First-principles data

BiOF in R-3m, under +3% shear between [1-100] and [0001]; HSE06+D3; calculated minimum direct band gap: 4.471 eV; E(ε) − E(0): 1.519 meV atom⁻¹; τ: 1.002 GPa [measured: unstrained BiOF (P4/nmm): band gap 3.6 eV (direct)]
Rb2LiBiF6 in Fm-3m; hybrid DFT (HSE06); calculated minimum direct band gap: 6.705 eV
RbScTe2 in R-3m; AM05; calculated minimum direct band gap: 1.280 eV
KNaSrCaI6 in R3, +2% [11-20] uniaxial strain, lateral dimensions fixed; hybrid DFT (HSE06); calculated minimum direct band gap: 5.130 eV
γ-TeO2 in P212121; DFT (PBEsol); calculated minimum direct band gap: 2.959 eV [measured: TeO2 (alpha-TeO2 (paratellurite), P41212): smallest direct gap 3.79 eV (powder, diffuse reflectance spectroscopy)]
tetragonal tungsten bronze K2LaNb5O15 in P4/mbm, -3.6% biaxial (001) strain at constant perpendicular cell length; GW (G0W0@r2SCAN); calculated minimum direct band gap: 3.561 eV
InAlPAs in Cm; HSE06@PBE; calculated minimum direct band gap: 1.770 eV
α-CF4, at a pressure of 4 GPa; rVV10; calculated minimum direct band gap: 9.496 eV
TiPt2S6 in R-3, at a pressure of 1.5 GPa; rev-vdW-DF2; calculated minimum direct band gap: 0.627 eV
Ag3PO4 in I-42m; AM05 (remark: doubtful: the gap is so narrow that the bands may be crossed or inverted); calculated minimum direct band gap: 0.805 eV
HfPtO4 in Cmmm; DD-RSH-CAM; calculated minimum direct band gap: 2.942 eV
Zr2Sn2S7Se in P3m1; vdW-DF3-opt2; calculated minimum direct band gap: 1.184 eV
Y6ScInN8 in P2/m, biaxial ε_∥ = -1.5%, (100) plane; hybrid DFT (HSE06); calculated minimum direct band gap: 1.434 eV
C24H22N2O4 in P-1; DD-r2SCANH; calculated minimum direct band gap: 3.965 eV
BaCdTiSe4 in P21/m; DFT (PBEsol); calculated minimum direct band gap: 1.375 eV
Pb2LaNbO6 in C2/m; hybrid DFT (HSE06); calculated minimum direct band gap: 3.281 eV; optical transition energy (median): 7.477 eV
LiVPtHg in F-43m, same cell size and shape as LiVPtZn; hybrid DFT (HSE06); calculated minimum direct band gap: 0.941 eV; arithmetic mean of the Voigt and Reuss shear moduli: 50.45 GPa; VRH Young's modulus: 142.2 GPa; C11: 286.7 GPa; C12: 248.6 GPa; C44: 94.54 GPa
Ga2Al2P3Sb in Cm; hybrid DFT (HSE06); calculated minimum direct band gap: 1.473 eV; arithmetic mean of the Voigt and Reuss shear moduli: 47.33 GPa; VRH Young's modulus: 118.2 GPa; Poisson's ratio ν_H in the Hill approximation: 0.248; Vickers hardness H_V from an empirical formula: 7.146 GPa; polycrystalline longitudinal sound velocity: 6.112 km s⁻¹
TaNb3O8F4 in Pmm2; TASK; calculated minimum direct band gap: 3.006 eV
LuCuO3 in Pbcm; sX-LDA; calculated minimum direct band gap: 2.933 eV; optical transition energy (median): 5.443 eV
kyanite (Al2SiO5) in P-1, biaxial ε_∥ = -3.6%, (100) plane; mBJ; calculated minimum direct band gap: 8.196 eV [measured: unstrained Al2SiO5 (kyanite, P-1): band gap 9.4 eV (300 K, normal-incidence specular reflectance)]
C14H24Sn2 in C2/m; optB88-vdW; calculated minimum direct band gap: 4.704 eV
Be2GeSiAs4 in I-4; LDA+SOC; calculated minimum direct band gap: 0.922 eV
Mg3Hg2Zn3S8 in P3m1, same cell size and shape as Cd3Hg2Zn3S8; hybrid DFT (HSE06); calculated minimum direct band gap: 1.918 eV
C4H2N4S4 in C2/c, at a pressure of 3 GPa; r2SCAN+D3(BJ)-ATM; calculated minimum direct band gap: 3.273 eV
Sn2Mg2SSe3 in P3m1, same cell size and shape as Pb2Mg2SSe3; hybrid DFT (HSE06); calculated minimum direct band gap: 1.913 eV
Ba2GeSe4 in P21/m, +2% biaxial strain in the (100) plane; hybrid DFT (HSE06); calculated minimum direct band gap: 2.515 eV
Lu6TeO12 in R-3; MS2; calculated minimum direct band gap: 2.800 eV
ordered MgS0.25Se0.75 in Amm2, +3.6% biaxial (001) strain at constant perpendicular cell length; mTASK; calculated minimum direct band gap: 5.443 eV
BaBi2O4 in Fd-3m, on the lattice of BaLu2O4; DFT (PBEsol); calculated minimum direct band gap: 1.149 eV
tetragonal CHN in I4mm, at 4 GPa; PBE0; calculated minimum direct band gap: 8.479 eV
orthoenstatite MgSiO3, under +4.5% shear between [010] and [001]; DSH; calculated minimum direct band gap: 8.795 eV [measured: unstrained MgSiO3 (enstatite, Pbca): band gap 8.8 eV (300 K, normal-incidence specular reflectance)]